Computed values

| Compound | Symmetry | System | Theory | Remark | Result | experiment |
|---|---|---|---|---|---|---|
| GaGeP | P3m1 | - | DFT (PBEsol) | without LO-TO splitting | highest zone-center phonon frequency 369 cm-1 | - |
| Mg2Hg4Se3S3 | P1 | - | HISS+SOC | - | computed smallest direct gap 1.708 eV | - |
| VHfCN | P4/nmm | - | DFT (PBEsol) | without LO-TO splitting | highest zone-center phonon frequency 740 cm-1 | - |
| V2Mn3Al | P4/mmm | - | r2SCAN meta-GGA | doubtful | lowest optical phonon at the zone centre (negative if imaginary) 141.5 cm⁻¹ | - |
| Ge3Si2C | I-4m2 | at 5 GPa | N12-SX | doubtful | computed band gap 0.28 eV | - |
| cubic diamond (C) | - | +2.4% uniaxial strain along [111] | DFT (PBEsol) | - | lowest optical phonon at the zone centre (negative if imaginary) 1238 cm⁻¹; mean lattice thermal conductivity at 300 K 2086 W/(m K); lattice thermal conductivity across the c axis at 300 K 2117 W/(m K); lattice thermal conductivity along the c axis at 300 K 2022 W/(m K); mean lattice thermal conductivity at 300 K with a single isotope of each element 2887 W/(m K) | unstrained C (Fd-3m): thermal conductivity 2400 W/(m K) (single crystal, 295 K); unstrained C (diamond, Fd-3m): thermal conductivity 19.5 W/(cm K) (300 K), thermal conductivity 2000 W/(m K) (293 K) |
| AlGeSb | R-3m | - | HSE06 hybrid DFT | - | density of states within about 0.2 eV of the Fermi level 0.049 states/eV per atom | - |
| Sc3AlSi2 | Immm | +2.25% shear strain between [100] and [010] | r2SCAN+rVV10 | - | computed band gap 0.00 eV | - |
| W5Au | Cmmm | - | PET-MAD-S 1.6 (machine-learned potential) | - | bulk modulus 260 GPa | - |
| ScSb2O4Cl | P4/mmm | - | PET-OMat-S+D3(BJ) (machine-learned potential) | - | lowest optical phonon at the zone centre (negative if imaginary) 72.03 cm⁻¹; mean lattice thermal conductivity at 300 K 4.805 W/(m K); lattice thermal conductivity across the c axis at 300 K 6.309 W/(m K); lattice thermal conductivity along the c axis at 300 K 1.796 W/(m K); mean lattice thermal conductivity at 300 K with a single isotope of each element 4.832 W/(m K) | - |
| BeHg7SSe7 | P3m1 | - | DFT-LDA | - | computed band gap 0.00 eV | - |
| Sr2SnSe3 | P-3m1 | - | HSE06 hybrid DFT | - | computed smallest direct gap 1.935 eV | - |
| CdIn2SnO6 | R-3 | - | TM | - | volume 13.6 Å³/atom | - |
| MgNbCu4 | F-43m | - | PET-MAD-S 1.6 (machine-learned potential) | without LO-TO splitting | highest zone-center phonon frequency 347 cm-1 | - |
| AgSi | Immm | - | MS-PBEl | - | formation energy 0.28 eV/atom | - |
| ZrPtPdMg | F-43m | - | DFT (PBEsol) | - | bulk modulus 150 GPa | - |
| ordered CdI1.5Cl1.5 | C2 | - | N12 | - | mean electron effective mass 1.14 m_e | - |
| Ga2AlNAs2 | Cm | - | TM | - | density of states within about 0.4 eV of the Fermi level 0.089 states/eV per atom | - |
| CaHgIn2F10 | P-1 | - | DFT (PBEsol) | - | formation energy -2.52 eV/atom | - |
| ordered Ca0.2Sr0.8 | R-3m | on the lattice of BaSr4 | DFT (PBEsol) | doubtful | phonon-limited resistivity at 300 K 45.9 μΩ cm | - |
| Rb2AgIrCl6 | I4/m | - | HSE06 hybrid DFT | - | formation energy -1.25 eV/atom | - |
| CrReNi8 | P4/m | - | DFT (PBEsol) | - | lowest optical phonon at the zone centre (negative if imaginary) 156.5 cm⁻¹ | - |
| Mg2MoO5 | Cmcm | - | HSE06 hybrid DFT | - | computed band gap 3.11 eV | - |
| MgB2GeN4 | I-42m | +2.4% uniaxial strain along [100] | evGW0@r2SCAN | - | computed smallest direct gap 4.557 eV | - |
| ZrNbGe2Sb2 | P4mm | - | r2SCAN+D3(BJ) | - | density of states within about 0.2 eV of the Fermi level 0.275 states/eV per atom | - |
| Nb2W3Ta4 | P-3m1 | - | HSE06 hybrid DFT | - | lowest optical phonon at the zone centre (negative if imaginary) 93.91 cm⁻¹ | - |
| TiP-type ZrAs | P6_3/mmc | +1.8% shear strain between [11-20] and [0001] | r2SCAN meta-GGA | - | mean distance to the nearest neighbour 2.688 Å; shortest distance from Zr to its first shell of neighbours 2.658 Å; longest distance from Zr to its first shell of neighbours 2.825 Å | - |
| Na2HfSeO6 | R-3 | - | HISS+SOC | without LO-TO splitting | highest zone-center phonon frequency 939 cm-1 | - |
| SrRh2P2 | I4/mmm | on the lattice of BaRh2P2 | WC | - | density of states within about 0.2 eV of the Fermi level 0.575 states/eV per atom | - |
| BiInS2 | R3m | - | DFT (PBEsol) | - | volume 25.8 Å³/atom | - |
| SrAg2S2 | I4_1/amd | +2% uniaxial strain along [110], other dimensions held | M11-L | - | computed band gap 2.39 eV | - |
| Pd4NiAu | P4/mmm | - | DFT-LDA | doubtful | net magnetic moment 0.23 μB/atom | - |